Simulation summary

When KLiZnTe2 (I-4m2) is calculated with PBEsol, the cell length a is 4.339 Å, the lattice parameter c is 14.69 Å, the volumetric mass density is 4.402 g cm⁻³ and the mean distance to the closest neighbouring atom is 2.903 Å.
When Mo2TaNbAs6 (Cm) (at 6 GPa) is calculated with r²SCAN, the cell length a is 13.49 Å, the cell parameter along the b axis is 3.256 Å, the lattice parameter c is 9.792 Å, the volumetric mass density is 8.691 g cm⁻³, the mean distance to the closest neighbouring atom is 2.504 Å and the shortest Nb–neighbor distance in the first coordination shell is 2.550 Å.
When Ag2Mo2O7 (P-1) (-2% biaxial strain in the (100) plane) is calculated with HSE06, the cell length a is 6.109 Å, the cell parameter along the b axis is 7.580 Å, the lattice parameter c is 7.542 Å, the volumetric mass density is 5.573 g cm⁻³, the mean distance to the closest neighbouring atom is 1.859 Å and the shortest O–neighbor distance in the first coordination shell is 1.696 Å. Experimentally, Ag2Mo2O7 (P-1) has a = 6.091, b = 7.459, c = 7.667 Å (single crystal, 150 K, single-crystal XRD, on the paper's own axes).
When Ga5Al3As8 (Cm) is calculated with r²SCAN, the cell length a is 27.25 Å, the cell parameter along the b axis is 4.000 Å, the lattice parameter c is 6.922 Å, the volumetric mass density is 4.683 g cm⁻³, the mean distance to the closest neighbouring atom is 2.452 Å and the conventional unit cell angle β is 104.7 deg.